TiSeTe, two-dimensional crystal
functional: PBEsol
formation energy: -0.80 eV/atom

InS (R3m)
functional: PBE+D3
calculated smallest direct gap: 0.714 eV
experiment: InS (orthorhombic, Pnnm): smallest direct gap 2.58 eV (single crystal, 10 K, optical absorption)

Ta2O5 (Cmmm), -0.8% uniaxial strain along [001]
functional: PET-OMat-S+D3(BJ) (machine-learned potential)
volume: 13.9 Å³/atom
experiment: unstrained Ta2O5 (Pmmm): volume 12.73 Å³/atom (diffraction)

Pb2Bi (P6/mmm)
functional: SevenNet-0 (machine-learned potential)
remark: without LO-TO splitting
highest zone-center phonon frequency: 56 cm-1